Calculated properties

1. KAgPuTe3 (Cmcm): r²SCAN+rVV10 average volume per atom 32.5 Å³ per atom
2. monoclinic Np3CdTl2O12 (No. 12): DFT (r2SCAN) average volume per atom 18.7 Å³ per atom
3. orthorhombic Zn2SrAsN (No. 63): DFT (r2SCAN) average volume per atom 17.5 Å³ per atom
4. MnCo3As4 (P2/m): DFT (r2SCAN) average volume per atom 14.6 Å³ per atom
5. monoclinic KGeBrF2 (No. 11): r²SCAN+rVV10 average volume per atom 23.2 Å³ per atom
6. orthorhombic LiVO(PO4)·2H2O (No. 64): r²SCAN+U average volume per atom 9.2 Å³ per atom [measured: volume = 9.20 Å³/atom (223 K, diffraction)]
7. cubic Ni4Sr3Ge4 (No. 217): DFT (r2SCAN) average volume per atom 19.1 Å³ per atom
8. orthorhombic NbTi6Hf (No. 38): DFT (r2SCAN) average volume per atom 18.0 Å³ per atom